DFT results

| Formula | Symmetry | Case | Theory | Cell volume per atom [Å³ per atom] | lab value |
|---|---|---|---|---|---|
| triclinic Al₇Ga₂₄SbN₃₂ | P1 | - | r²SCANh | 11.2 | - |
| rhombohedral CuNa₆Ge₂ | R3̄m | - | DFT (r2SCAN) | 24.1 | - |
| monoclinic SrGeSe₂ | P2₁/c | - | r²SCAN+rVV10 | 27.4 | - |
| triclinic RuPb₁₅K₈Cs₈Cl₄₈ | P1̄ | - | r²SCAN+rVV10 | 32.0 | - |
| monoclinic Cu₂Sr₄O₇ | P2₁/c | - | r²SCAN+U | 13.9 | - |
| CaAuIn | Pnma | - | r²SCAN+rVV10 | 23.5 | volume 23.72 Å³/atom (diffraction) |
| Ta4N5 | I4/m | - | DFT (LDA) | 10.8 | - |
| Ca3Pd6Bi5 | Pmmn | - | DFT (r2SCAN) | 23.1 | - |
| triclinic OsTi₃Zr₁₂Pb₁₆O₄₈ | P1 | - | DFT (r2SCAN) | 14.2 | - |
| orthorhombic AgY₃ | Pnma | - | DFT (r2SCAN) | 29.1 | - |
| N2SeS2O2 | C2/c | - | r²SCAN+rVV10 | 17.4 | - |
| orthorhombic SbAsSe₃ | Pnma | - | r²SCAN+rVV10 | 25.8 | - |
| Cu2CdGeSe4 | Pmn21 | - | DFT (r2SCAN) | 23.1 | - |
| usovite (Al₂MgCaBa₂F₁₄) | - | - | DFT (r2SCAN) | 12.8 | volume 12.85 Å³/atom (diffraction) |
| tetragonal Zn₄Pt₁₇Sb₂Cl | P4mm | spin-restricted | DFT (r2SCAN) | 15.6 | - |
| tetragonal CuPd₃Sc₄ | P4/mmm | - | DFT (r2SCAN) | 17.6 | - |
| rhombohedral UNBr | R3̄m | - | r²SCAN+D4 | 21.6 | UNBr (P4/nmm): volume 20.61 Å³/atom (diffraction) |
| cubic CdPo | F4̄3m | - | hybrid DFT (HSE06) | 38.5 | volume 37.01 Å³/atom (diffraction) |
| hexagonal Rh₆CaSiAs₃ | P6̄m2 | - | DFT (r2SCAN) | 15.2 | - |
| hexagonal Ni₃Co₃Fe | P6₃/m | - | DFT (r2SCAN) | 10.7 | - |
| tetragonal VCu₃S₄ | I4̄2m | - | r²SCAN+rVV10 | 17.5 | VCu3S4 (P-43m): volume 19.59 Å³/atom (diffraction) |
| LaPdTl | P-62m | - | DFT (r2SCAN) | 24.6 | volume 24.02 Å³/atom (diffraction) |
| MgGeP2 | I-42d | - | DFT (r2SCAN) | 22.1 | - |
| monoclinic Sn₂₃Ge₈RuTe₃₂ | Cm | - | r²SCAN+rVV10 | 30.6 | - |
| CuAu-ordered GaInSb₂ | - | - | r²SCAN+rVV10 | 31.6 | - |
| tetragonal ZnBa₂Ge₂S₇ | P4̄2₁m | - | r²SCAN+rVV10 | 26.8 | - |
| zinc-blende InSb | F-43m | - | r²SCAN+rVV10 | 34.6 | volume 33.85 Å³/atom (diffraction) |
| K3InSb2 | Ibam | - | r²SCAN+rVV10 | 38.9 | - |
| WC-type ZrTe | - | - | DFT (r2SCAN) | 24.3 | volume 23.68 Å³/atom (diffraction) |
| trigonal Ti₅Na₄O₁₂ | P3̄ | - | DFT (r2SCAN) | 11.1 | Ti5Na4O12 (P3): volume 11.15 Å³/atom (295 K, diffraction) |
| Co5Ni | P-62m | - | r²SCAN+rVV10 | 10.5 | - |
| monoclinic Hf₄C₂N | C2/m | - | DFT (r2SCAN) | 13.9 | - |